At the DFT-PBE level, SnSiGe2 (P3m1) (+3% uniaxial strain along [1-100]) shows a volume of 26.3 Å³/atom.
Experiment gives unstrained MoS2 (R3m) a volume of 17.73 Å³/atom (diffraction). According to GFN1-xTB (tight binding), 3R-molybdenum disulfide (+1.5% equibiaxial strain in (0001)) (remark: doubtful: it relaxed to a cell whose proportions differ from the given one's by over 8%) has a volume of 18.2 Å³/atom.
At the PET-OMat-S (machine-learned potential) level, Cd₈S₅Se₃ (P3m1, no. 156) shows a volume of 27.5 Å³/atom.
At the Stillinger-Weber (force field) level, HgZnSTe (R3m) (at 4 GPa) shows a volume of 25.2 Å³/atom.
According to DFT-PBEsol, Pb₃S₂Se (P-3m1, no. 164) has a volume of 26.5 Å³/atom.
According to DFT (r2SCAN), CsCl-type AlPt has a volume of 14.4 Å³/atom.
According to GFN1-xTB (tight binding), ZrSi3C4 (P3m1) has a volume of 12.8 Å³/atom.
At the r2SCAN+rVV10 level, MnFe₂Co₄Ni₅ (Pmmm, no. 47) shows a volume of 10.9 Å³/atom.
According to DFT (r2SCAN), Na6S5O (P31m) has a volume of 21.0 Å³/atom.
In experiments on NaI (Fm-3m), the volume is 33.90 Å³/atom (diffraction). At the PET-OMat-S (machine-learned potential) level, B2 sodium iodide shows a volume of 33.6 Å³/atom.
At the DFT (r2SCAN) level, TaPtGe (P4/nmm) (at 4 GPa) shows a volume of 16.6 Å³/atom.
In the lab, unstrained VSe (P63/mmc) shows a volume of 16.59 Å³/atom (diffraction). At the DFT-PBEsol level, VSe (vanadium monoselenide) (Cmcm, no. 63) (+3% equibiaxial strain in (001)) shows a volume of 17.1 Å³/atom.
According to DFT (r2SCAN), KLaZr₂O₆ (Pmm2, no. 25) has a volume of 14.2 Å³/atom.
At the DFT-PBEsol level, In₅BN₄P₂ (P3m1, no. 156) (-1% equibiaxial strain in (0001)) shows a volume of 16.1 Å³/atom.
According to SevenNet-0 (machine-learned potential), MgLiBi (F-43m, no. 216) has a volume of 24.1 Å³/atom.
At the CHGNet 0.3.0 (machine-learned potential) level, Ru₇Rh (Amm2, no. 38) shows a volume of 14.0 Å³/atom.
According to SevenNet-0 (machine-learned potential), NbNiSi (F-43m) (-0.75% biaxial strain in the (111) plane) has a volume of 15.1 Å³/atom.
At the DFT-PBE level, RuNi5Cu (P-6m2) shows a volume of 11.6 Å³/atom.
At the rev-vdW-DF2 level, VTa2C3 (P-3m1) shows a volume of 10.4 Å³/atom.
At the MACE-MPA-0 (machine-learned potential) level, ZrNb3Al2C2 (P3m1) (at 3 GPa) shows a volume of 15.1 Å³/atom.
When unstrained NiAl (Pm-3m) is measured, the volume is 11.96 Å³/atom (diffraction). At the EAM (force field) level, NiAl (nickel monoaluminide) (C2/m, no. 12) (+1% equibiaxial strain in (010)) shows a volume of 12.4 Å³/atom.
At the DFT-PBE level, Sn₂Ge₃ (R-3m, no. 166) (+0.8% equibiaxial strain in (0001)) shows a volume of 29.1 Å³/atom.
When AlTaO4 (C2/m) is measured, the volume is 11.73 Å³/atom (diffraction). At the DFT-PBE level, AlTaO₄ (aluminum tantalate) (Cmc2₁, no. 36) shows a volume of 12.2 Å³/atom.
At the DFT-PBE level, AuCuO (Cmme, no. 67) shows a volume of 15.7 Å³/atom.
At the PET-OMAD-S (machine-learned potential) level, MgVAsO₆ (Cm, no. 8) shows a volume of 12.6 Å³/atom.
According to rev-vdW-DF2, HfSnO₄ (Cmmm, no. 65) (uniaxial strain ε = +2% along [100]) has a volume of 12.8 Å³/atom.
Experimentally, BaTiO3 (P4mm) has a volume of 12.85 Å³/atom (diffraction). At the PET-OMat-S (machine-learned potential) level, tetragonal barium titanate shows a volume of 13.5 Å³/atom.
At the DFT-PBE level, Sc₃GaO₆ (R3, no. 146) shows a volume of 11.5 Å³/atom.
At the DFT (r2SCAN) level, PbPdS₂ (Imma, no. 74) shows a volume of 22.4 Å³/atom.
When Si (Fd-3m) is measured, the volume is 20.02 Å³/atom (diffraction). At the vdW-DF-C09 level, 4H-silicon shows a volume of 20.6 Å³/atom.
According to DFT (r2SCAN), Ga₈P₃As₅ (P2, no. 3) (uniaxial strain ε = -2.25% along [100]) has a volume of 21.5 Å³/atom.
At the DFT (r2SCAN) level, Pb2HfSnO6 (P4/mmm) (at 5 GPa) shows a volume of 13.3 Å³/atom.